{"compound": "orthorhombic PdTi martensite", "system": "uniaxially strained by -2.4% along [100]", "method": "SevenNet-l3i5 (machine-learned potential)", "volume per atom [Å3/atom]": 16, "expt.": "unstrained PdTi (Pm-3m): volume 16.08 Å³/atom (diffraction)"}
{"compound": "In2S8Zn5", "space_group": "I-4m2", "method": "DFT (PBEsol)", "volume per atom [Å3/atom]": 21}
{"compound": "AlMnRh2", "space_group": "P4/mmm", "method": "HSE06 hybrid DFT", "volume per atom [Å3/atom]": 14}
{"compound": "Al5As7Ga2", "space_group": "R3m", "method": "r2SCAN meta-GGA", "volume per atom [Å3/atom]": 23}